First-principles data

r²SCAN predicts that wurtzite SZn [P6<sub>3</sub>mc] (uniaxial [0001] strain of -1%) has a hole conductivity effective mass (directional harmonic mean) of 0.448 m₀. As measured, unstrained SZn (P63mc) has a hole mass of 0.49 m_e (in the basal plane, top).

TPSS gives Ba<sub>2</sub>N<sub>2</sub>Zn [I4/mmm] a hole conductivity effective mass (directional harmonic mean) of 0.689 m₀.

PBEsol gives rutile-type O<sub>2</sub>Si (-3.6% strain along [110], no Poisson relaxation) a hole conductivity effective mass (directional harmonic mean) of 1.163 m₀, a strain energy of 22.80 meV per atom and a uniaxial tensile stress (negative in compression) of -26.49 GPa.

SCAN predicts that calcite-type NNaO<sub>3</sub> (remark: doubtful) has a hole conductivity effective mass (directional harmonic mean) of 6.748 m₀.